Computed values

formula, symmetry, system, functional, cell volume per atom [Å3/atom], lab value
GaCuSiO4, "Cc, #9", -, r²SCAN, 11.3, -
B2 RuAl, Pm-3m, +1.2% biaxial strain in the (001) plane, GGA-PBEsol, 13.4, unstrained RuAl (Pm-3m): volume 13.39 Å³/atom (diffraction)